According to rev-vdW-DF2, PtS6Zr2 [P-31m] (-1% isotropic strain within the (0001) plane) has a cell volume per atom of 21.4 Å^3/atom.
At the MACE-MPA-0 (machine-learned potential) level, N5Nb4Ta [R-3m] (under an applied pressure of 1.5 GPa) shows a cell volume per atom of 11.0 Å^3/atom.
According to DFT-PBEsol, B2Bi5Ga2In [R3m] has a cell volume per atom of 28.1 Å^3/atom.
At the optPBE-vdW level, AlNiTi6 [Pm-3] shows a cell volume per atom of 15.9 Å^3/atom.
According to vdW-DF-C09, Ag6AlTi [Pmm2] has a cell volume per atom of 16.4 Å^3/atom.
According to PET-OMat-S (machine-learned potential), Pt3SSe3Te2 [Cm] (+1% biaxial strain in the (001) plane) has a cell volume per atom of 23.2 Å^3/atom.
According to PET-OMat-S (machine-learned potential), Ti9O17 [P-1] (-2% biaxial strain in the (010) plane) has a cell volume per atom of 10.5 Å^3/atom. As measured, unstrained Ti9O17 (P-1) has a volume of 10.53 Å³/atom (diffraction).
According to MACE-MPA-0 (machine-learned potential), BeCu2PbSe4 [C2] has a cell volume per atom of 22.9 Å^3/atom.